At the rMS-RPBEl level, hexagonal VNbC2 (P-6m2) shows a volume of 12 Å³/atom. At the r2SCAN-L level, trigonal Hf2MoSiC4 (P3m1) (uniaxial strain ∥ [1-100]: +1.5%) shows a volume of 14 Å³/atom. According to r2SCAN+D3(BJ)+SOC, tetragonal La2TiNbGe2 (P-4m2) (+2% (001) biaxial strain) has a volume of 23 Å³/atom. At the r2SCAN meta-GGA level, trigonal In2Ga3AlP6 (P3m1) shows a volume of 22 Å³/atom. At the GFN1-xTB (tight binding) level, osbornite (TiN) (-1% (111) biaxial strain) shows a volume of 9 Å³/atom. In experiments on unstrained TiN (Fm-3m), the volume is 9.51 Å³/atom (diffraction). According to DFT (PBEsol), orthorhombic CuInSSe (I2_12_12_1) (uniaxial strain ∥ [001]: -0.75%) has a volume of 22 Å³/atom. At the DFT (PBEsol) level, rhombohedral ordered Mg0.2Hg0.8S0.8Se0.2 (R3m) (+0.8% (0001) biaxial strain) shows a volume of 26 Å³/atom. According to PET-OMat-S+D3(BJ) (machine-learned potential), CsKMg2As2 (P4mm) has a volume of 28 Å³/atom. At the SevenNet-0 (machine-learned potential) level, cubic MnIrCoPb (F-43m) (12 GPa) shows a volume of 15 Å³/atom. At the DFT (PBEsol) level, monoclinic ordered Ba0.5Sr1.5MgP2 (Cm) shows a volume of 27 Å³/atom. According to PET-OMat-S (machine-learned potential), wurtzite ZnO (P6_3mc) has a volume of 12 Å³/atom. When it is measured, the volume is 11.90 Å³/atom (293 K, diffraction). According to r2SCAN+D3(BJ), Ca2PF (Pmmn) (+1% biaxial strain in the (001) plane) has a volume of 21 Å³/atom. At the r2SCAN+SOC level, B1 InN (uniaxial strain ∥ [110]: +3%) shows a volume of 13 Å³/atom. In experiments on unstrained InN (P63mc), the volume is 15.39 Å³/atom (diffraction). At the PET-OMat-S (machine-learned potential) level, hexagonal FeNi5 (P-6m2) shows a volume of 11 Å³/atom. According to HISS, tetragonal Cs2MgI2Cl2 (I4/mmm) (uniaxial strain ∥ [100]: -2.25%) has a volume of 37 Å³/atom. According to r2SCAN+D3(BJ), trigonal CaLaPd2As2 (P-3m1) (uniaxial strain ∥ [11-20]: +3.6%) has a volume of 22 Å³/atom. According to DFT (PBEsol), L12 CrPt3 (Pm-3m) (+0.75% (110) biaxial strain) has a volume of 15 Å³/atom. As measured, unstrained CrPt3 (Pm-3m) has a volume of 14.52 Å³/atom (diffraction). According to HSE06 hybrid DFT, Ba2Sn (I4/mmm) (remark: doubtful: it relaxed to a cell whose proportions differ from the given one's by over 8%) has a volume of 49 Å³/atom. At the DFT (PBEsol) level, rhombohedral GaAl4N2As3 (R3m) shows a volume of 17 Å³/atom. According to rVV10, triclinic CuC2N2Se2 (P-1) has a volume of 19 Å³/atom. According to DFT (PBEsol), monoclinic Mg4NbPN6 (Cm) has a volume of 12 Å³/atom. According to DFT-LDA, rhombohedral ordered GaP0.6As0.2Sb0.2 (R3m) has a volume of 22 Å³/atom. At the r2SCAN meta-GGA level, orthorhombic ordered Ga0.5Al0.5As0.5Sb0.5 (Pmm2) (-0.8% (001) biaxial strain) shows a volume of 26 Å³/atom. At the r2SCAN meta-GGA level, Sn2GeSi9 (P3m1) (+1.2% uniaxial strain along [0001]) shows a volume of 23 Å³/atom.